Calculated properties

## Ca3BrCl2F3 (space group C2/m)
DFT-PBE results
E_form: -3.11 eV per atom

## orthorhombic MgLi₄P₂ (space group Pmm2)
DFT (r2SCAN) results
density: 1.76 g/cm³
formation energy ΔE_cp relative to the most competing phases: 46 meV/atom
cohesive energy per atom: 2.91 eV per atom

## trigonal Sn₂Co₆Mn₃As (space group P3̄m1)
DFT (r2SCAN) results
calculated electronic band gap: 0.00 eV

## triclinic Sn₂Fr₄S₅ (space group P1̄)
DFT (r2SCAN) results
volume per atom: 41.3 Å^3/atom

## triclinic V₂Mn₇O₁₀ (space group P1̄)
PBE+U results
volume per atom: 11.6 Å^3/atom

## trigonal WV₂O₆ (space group P3̄1m)
DFT (r2SCAN) results
E_form: -2.52 eV per atom

## monoclinic PtMn₂O₆ (space group C2/m)
DFT (LDA) results
calculated electronic band gap: 0.34 eV

## TlSe-type GaInTe₂
r²SCAN+rVV10 results
G-modulus: 17 GPa
elastic modulus: 41 GPa

## tetragonal RbCsF₂ (space group P4/mmm)
G0W0 with spin-orbit coupling results
calculated electronic band gap: 10.28 eV

## cubic MnKF₃
r²SCAN+U results
density: 3.39 g/cm³
formation energy ΔE_cp relative to the most competing phases: -28 meV/atom
expt.: density = 3.409 g/cm³ (cubic perovskite, 298 K, X-ray density)

## AgI (space group F-43m)
hybrid DFT (HSE06) results
total magnetic moment per atom: 0.00 μ_B/atom

## cubic ReWK₂O₆ (space group Fm3̄m)
r²SCAN+U results
E_form: -2.12 eV per atom

## Cs7PdP2 (space group Cmcm)
DFT (r2SCAN) results
density: 2.51 g/cm³
cohesive energy per atom: 1.85 eV per atom

## rock-salt ScSb
DFT-PBE results
density: 5.43 g/cm³
formation energy ΔE_cp relative to the most competing phases: -168 meV/atom
cohesive energy per atom: 4.35 eV per atom
density of states at the Fermi energy: 0.18 per eV per atom
expt.: cohesive energy = 774 kJ/mol, or 4.01 eV per atom (heats of formation)

## hexagonal Au₂Ac (space group P6/mmm)
DFT (r2SCAN) results
density: 13.04 g/cm³
formation energy ΔE_cp relative to the most competing phases: -63 meV/atom
cohesive energy per atom: 4.38 eV per atom
density of states at the Fermi energy: 0.56 per eV per atom

## hexagonal FeO (space group P6̄2m)
r²SCAN+U results
largest atomic magnetic moment: 3.40 μ_B
magnetization: 0.00 T
magnetic energy difference ΔE = E_other − E_FM (lowest-energy other order): -64 meV per magnetic atom
expt.: FeO (Fm-3m): ordered moment = 4.03 μB (for Fe, for the composition Fe₀.₉₉O, at 8 K, by neutron diffraction, on a powder)

## Zr3O4S2 (space group P-3m1)
DFT (r2SCAN) results
E_form: -3.05 eV per atom

## rhombohedral Al₃CuNi₄ (space group R3̄m)
DFT (r2SCAN) results
G-modulus: 53.6 GPa
elastic modulus: 146 GPa

## O'3-NiNaO₂, double counting: following, kelvin: 600
PBEsol+DMFT at 600 K results
relative spectral weight of the magnetic ions at the poorer edge of that gap: 0.0 %

## monoclinic BiLaNa₂S₄ (space group C2)
HSE06 with spin-orbit coupling results
ΔE_g (smallest vertical gap minus band gap, HSE06 with SOC): 0.04 eV
spin–orbit lowering of the HSE06 gap E_g: 0.73 eV

## orthorhombic Co₄KSe₄ (space group Cmmm)
DFT (r2SCAN) results
largest atomic magnetic moment: 2.13 μ_B
magnetization: 0.00 T
abs((N_↑ − N_↓)/(N_↑ + N_↓)) at E_F: 0.0 %
magnetic energy difference ΔE = E_other − E_FM (lowest-energy other order): -19 meV per magnetic atom

## rhombohedral TaTiC₂ (space group R3̄m)
DFT (r2SCAN) results
E_form: -0.90 eV per atom

## triclinic CrAs₂O₇ (space group P1)
DFT (r2SCAN) results
calculated min. direct gap: 0.27 eV

## tetragonal FeMnAsO₆ (space group P4₂nm)
r²SCAN+U results
calculated min. direct gap: 1.19 eV

## tetragonal FeCoSe₂ (space group P4̄m2)
r²SCAN+rVV10 results
volume per atom: 20.2 Å^3/atom

## RbPb (space group I41/acd)
r²SCAN+rVV10 results
G-modulus: 8 GPa
elastic modulus: 20 GPa

## trigonal CeH₂P₂O₆ (space group P3̄m1)
r²SCAN+rVV10 results
E_form: -2.27 eV per atom

## monoclinic Al₂Se₃ (space group Cc)
r²SCANh results
calculated electronic band gap: 3.10 eV
expt.: band gap = 3.1 eV

## hexagonal La₃LiSiS₇ (space group P6₃)
hybrid DFT (HSE06) results
volume per atom: 22.3 Å^3/atom

## Na2S (space group Pnma)
HSEsol results
calculated min. direct gap: 3.21 eV
density: 2.08 g/cm³
formation energy ΔE_cp relative to the most competing phases: 34 meV/atom
expt.: Na2S (cubic, Fm-3m): density = 1.856 g/cm³ (287 K)

## orthorhombic Te₂SO₇ (space group Pmn2₁)
r²SCAN+rVV10 results
frequency of the lowest-lying optic mode at the zone centre: 58 cm^-1
maximum zone-center phonon frequency with LO-TO splitting: 1228 cm^-1

## hexagonal Pt₆GdCsB₂ (space group P6/mmm)
DFT (r2SCAN) results
G-modulus: 27 GPa
elastic modulus: 69 GPa